Calculated properties

| formula | symmetry | lab value | method | atomic volume [A^3/atom] |
|---|---|---|---|---|
| CaAu<sub>11</sub>In | No. 12 | - | r²SCAN | 19.4 |
| LaYPt | No. 129 | - | r²SCAN | 28.0 |
| Na<sub>2</sub>Mn(SeO<sub>4</sub>)<sub>2</sub>·2H<sub>2</sub>O | No. 14 | volume = 11.38 Å³/atom (diffraction) | r2SCAN+U | 11.2 |
| Ca2MnIr3Si4 | P-4m2 | - | r²SCAN | 16.8 |
| Ni6IrPd | P4/mmm | - | r²SCAN | 11.7 |
| Cu<sub>2</sub>Ga | No. 189 | - | r²SCAN | 12.6 |
| Ca3AuSn3 | C2/m | - | r²SCAN | 27.6 |
| Ra<sub>3</sub>MnSn<sub>2</sub>O<sub>9</sub> | No. 164 | - | r2SCAN+U | 13.9 |
| Sr<sub>2</sub>Zn<sub>3</sub>Al<sub>5</sub> | No. 72 | - | r²SCAN | 20.8 |
| KPdF<sub>5</sub> | No. 15 | - | r²SCAN | 17.7 |
| VPd<sub>5</sub>Pt<sub>5</sub> | No. 1 | - | r²SCAN | 14.9 |
| cubic Cr<sub>3</sub>B<sub>7</sub>O<sub>13</sub>Cl | - | volume = 9.30 Å³/atom (diffraction) | r2SCAN+U | 9.3 |
| Na<sub>4</sub>Sc<sub>3</sub>InS<sub>8</sub> | No. 166 | - | r²SCAN | 20.4 |
| Ag<sub>3</sub>PdF<sub>7</sub> | No. 8 | - | r²SCAN | 14.0 |
| BiRe<sub>3</sub>O<sub>12</sub> | No. 161 | - | r²SCAN | 22.7 |
| TlCuMnS₂ | I4̄m2 | - | r²SCAN | 20.6 |
| CsAg<sub>3</sub>ZrTe<sub>4</sub> | No. 11 | - | r2SCAN+rVV10 | 33.1 |
| TmNi₄Cd | F4̄3m | - | r²SCAN | 13.8 |
| Ru<sub>2</sub>FeSi | No. 123 | - | r²SCAN | 12.7 |
| CsCdAsBr<sub>6</sub> | No. 149 | - | r2SCAN+rVV10 | 37.8 |
| MgAg<sub>6</sub>Zn | No. 123 | - | r²SCAN | 17.0 |
| AgRhS<sub>2</sub> | No. 156 | - | r²SCAN | 18.1 |
| La<sub>2</sub>IrSn<sub>8</sub> | No. 123 | - | r²SCAN | 25.8 |
| ScFe<sub>2</sub>Ge<sub>2</sub> | No. 139 | - | r²SCAN | 15.5 |